Calculated properties

mercuric sulfate in Pmn21, two-dimensional (2D) nanosheet, 1 monolayer | r2SCAN+rVV10 | electron affinity 4.82 eV
NbMoS2Se2 in P3m1, neutral oxygen interstitial, (0001)-oriented, in-plane biaxial strain of -0.8%, supercell size 24 atoms | PBE+D3(BJ) | largest shift of a host atom 0.528 Å
Nb2RhGa in Pmmm, (110) surface, 4.6 Å film | PBE | work function 4.64 eV
Ga3Al2PSbAs3 in Cm | PBE+D3 (remark: doubtful: it includes the strain energy of another functional's geometry) | energy of mixing from Ga3Al2PAs4 and Ga3Al2PSb4 in the Cm structure 19.94 meV/atom
rutile-type iridium oxide(110) surface, slab thickness = 9.6 Å | PBE | work function 5.97 eV
Ag3Li3Ga2 in P-6m2, cadmium-for-silver substitution, 1 in every 9 substituted | PBEsol | substitution energy 0.00 eV
Be12Ti in C2/m, neutral beryllium vacancy (10-fold site), Be-rich environment, 26 atoms per supercell | r²SCAN (remark: doubtful: it includes the strain energy of another functional's geometry) | formation energy 1.88 eV
lanthanum yttrium oxide(11-20) surface in P3m1, slab thickness = 5.7 Å | PBEsol | electron affinity 1.32 eV
BaSrHfZrO6 in P4/mmm, neutral strontium vacancy (site 1 of 2), 40 atoms per supercell, pure elements as reference | PBEsol | formation energy 8.56 eV
GaSb in P3m1, neutral Ga vacancy, 36-atom cell | r²SCAN | mean outward shift of the defect site's first shell of neighbours -0.213 Å | largest shift of a host atom 0.322 Å
ordered SnSe0.75S1.25 in Cm | PBE+D3(BJ) | calculated band gap 0.87 eV; vs measured: SnSe0.75S1.25 (alloy, P-3m1): optical gap = 1.71 eV (300 K, piezoreflectance)
ordered Zr0.5Ti0.5S2(010) surface in P21/m, slab thickness = 7.5 Å | PBE | electron affinity 5.38 eV
TiPtSiGe in Pmc21, (010) surface, 6.5 Å film | PBE | mean distance to the nearest neighbour 2.485 Å | distance between the film's outermost nuclei 4.886 Å | shortest distance between two atoms 2.358 Å
K2ReI4Cl2 in I4/mmm | HSE06 | calculated band gap 1.96 eV
HfSn2S6 in C2/m, two-dimensional (2D) nanosheet, thickness of 2 layers | PET-OMAD-S+D3(BJ) (machine-learned potential) | cleavage energy 0.54 J/m²
C49 titanium disilicide(100) surface in Cmcm, slab thickness = 5.3 Å | r²SCAN | work function 4.54 eV; vs measured: TiSi2 (Fddd): work function = 3.95 eV